Calculated properties

Compound  Space group  System  Method  Result  experiment
Li2Ga2SSe3  C2  -  WC  computed smallest direct gap 2.254 eV  -
ordered Mg₀.₅Cd₀.₅MoN₂  P3̄m1, trigonal  with the lattice vectors of MgZnMo₂N₄  HSE06 hybrid DFT  computed smallest direct gap 2.375 eV  -
indium gallium aluminum nitride (InGaAlN₃)  P3m1, trigonal  -  B1WC  computed smallest direct gap 1.899 eV  -
inverse spinel Mg2SnO4  Imma  -  PBE0  computed smallest direct gap 5.202 eV  -
Sr3AsP  Pmmn  -  GW (G₀W₀@r2SCAN)  computed smallest direct gap 1.650 eV  -
nickel chromium fluoride (NiCrF₆)  R3̄, rhombohedral  with the lattice vectors of NiMoF₆  PBEsol0  computed smallest direct gap 3.518 eV; largest atomic spin magnetic moment 1.883 Bohr magnetons  -
ordered Mg₀.₁₂₅Cd₀.₈₇₅Te  P3m1, trigonal  -  DSH  computed smallest direct gap 2.129 eV  -
barium calcium selenide (Ba₂CaSe₃)  P3̄m1, trigonal  with the lattice vectors of Ba₂CaTe₃  HSE06 hybrid DFT  computed smallest direct gap 3.041 eV  -
Cs₄KCuO₂Te  P4/mmm, tetragonal  -  r2SCANh  computed smallest direct gap 1.768 eV  -
ordered Sn₀.₅Ge₀.₅O  P4mm, tetragonal  (001) in-plane biaxial strain of -4.5%  HSE06 hybrid DFT  computed smallest direct gap 2.734 eV  -
SrTiF6  R-3m  -1.5% biaxial strain in the (0001) plane  WC  computed smallest direct gap 4.486 eV  -
hafnium(IV) nitride  Fd3̄m, cubic  -  TM  computed smallest direct gap 1.129 eV  Hf3N4 (I-43d): band gap = 1.8 eV (at an unstated temperature, by x-ray absorption and emission)
AgGeP  R3m  -  r2SCAN meta-GGA  computed smallest direct gap 1.471 eV  -
BeCN₂  I4̄m2, tetragonal  P = 10 GPa  evGW0@PBEsol  computed smallest direct gap 6.541 eV  -
barium lutetium oxide (Ba₃Lu₄O₉)  R3, rhombohedral  -  DFT (PBEsol)  computed smallest direct gap 3.425 eV  band gap = 5.64 eV (powder, diffuse reflectance)
potassium rhodium sulfide (KRhS₂)  R3̄m, rhombohedral  -  evGW@r2SCAN  computed smallest direct gap 0.633 eV  -
gahnite (zinc aluminate)  -  -  DFT-LDA  computed smallest direct gap 4.031 eV  -
α-quartz silica  P3₂21, trigonal  P = 4 GPa  DD-RSH-CAM  computed smallest direct gap 11.33 eV  SiO2 (P42/mnm) at ambient pressure: optical gap = 8.75 eV (single crystal, 290 K, optical absorption threshold)
rubidium silver telluride (RbAgTe)  P6₃/mmc, hexagonal  with the lattice vectors of CsAgTe  HSE06 hybrid DFT  computed smallest direct gap 1.082 eV  -
CdSnSiO₅  C2/c, monoclinic  -  HSEsol  computed smallest direct gap 4.119 eV  -
indium gallium nitride (In₂GaN₃)  P3̄m1, trigonal  P = 20 GPa  DD-r2SCANH  computed smallest direct gap 2.612 eV  -
SrCaMgAsSb  Cmc2₁, orthorhombic  -  DD-RSH-CAM  computed smallest direct gap 1.799 eV  -
chalcopyrite copper gallium sulfide  -  (001) in-plane biaxial strain of -1.5%  r2SCAN0  computed smallest direct gap 3.170 eV  unstrained CuGaS2 (chalcopyrite, I-42d): band gap = 2.4 eV (direct)
Cs3RbLi2P2  Pm  +1.5% uniaxial strain along [100]  HSE06 hybrid DFT  computed smallest direct gap 1.589 eV  -